DFT results

According to rev-vdW-DF2, the (110) surface of MnFe2Co in P4mm (8.0 Å film) (remark: doubtful: it includes the strain energy of another functional's geometry) has a specific surface energy of 2.86 J/m2.
According to PBEsol, a (010)-oriented surface of Sb4AsPS4 in Cm (5.9 Å thin film) has an ionization potential (IP) of 5.17 eV.
At the LDA level, a (10-10)-oriented surface of 1T-PdTe2 (10.5 Å thin film) (remark: doubtful) shows a near-Fermi-level density of states (DOS, window half-width ≈ 0.2 eV) of 0.304 states/eV per atom.
At the PBEsol level, YPtSb in F-43m shows a volume of 23.2 Å³ per atom. Measurements on YPtSb (F-43m) find a volume of 23.05 Å³/atom (diffraction).
According to PBE+D3(BJ), a neutral vacant Se site in HfSe2 in P-3m1 (27-atom simulation cell, -1.5% equibiaxial strain parallel to (0001)) has an average outward displacement of the defect's nearest neighbors of 0.281 angstrom and a max. displacement of host atoms of 0.281 angstrom.
At the r²SCAN level, ScLa2AlO6 in R-3 (remark: doubtful) shows a directional harmonic mean hole mass ⟨1/m_h*⟩⁻¹ of 1.052 m_0.
At the PBEsol level, the (10-10) surface of Ca2NH in P-3m1 (6.0 Å film) shows a computed direct band gap of 1.985 eV.
According to PBEsol, an Ag-on-Fe substitution in FeSb3 in Im-3 (site fraction 1/8) has a ΔE_sub of 0.20 eV.
At the LAK level, Ag4AlGa3O8 in R-3m shows a directional harmonic mean hole mass ⟨1/m_h*⟩⁻¹ of 0.745 m_0.
At the PBEsol level, a neutral vacant Ru site in Ru3RhAl4 in Im-3m (relative to the pure elements, supercell of 32 atoms) shows an E_f of 1.66 eV.
According to PBE, a (100)-oriented surface of Na2LiCo3O6 in C2/m (18.9 Å thin film) has an average nearest-neighbor distance of 1.992 angstrom, an extent of the slab's atomic coordinates along the surface normal of 17.24 angstrom and a shortest interatomic contact of 1.842 angstrom.
According to r²SCAN, a neutral vacant Au site (site 2 of 2) in Au2SnS3 in Cc (simulation box of 36 atoms) has a total spin moment per cell of 1 μ_B and a maximum spin magnetic moment on a single atom of 0.226 μ_B.
At the PBE+D3(BJ) level, a two-dimensional (2D) nanosheet of α-V2O5 (2 layers thick) shows an energy of cleavage of 0.43 J/m2.
At the optB88-vdW level, a (001)-oriented surface of bcc Mo (15.8 Å thin film) shows a computed bandgap energy of 0.00 eV. Measurements on bulk Mo (Im-3m) find a band gap of 0 eV (a metal, no gap).
At the AM05 level, ZnCd3O4 in P-43m shows a volume of 14.9 Å³ per atom.
According to r2SCAN+D3(BJ)-ATM, ordered Mg0.2Zn0.8S in Imm2 has a directional harmonic mean hole mass ⟨1/m_h*⟩⁻¹ of 0.459 m_0.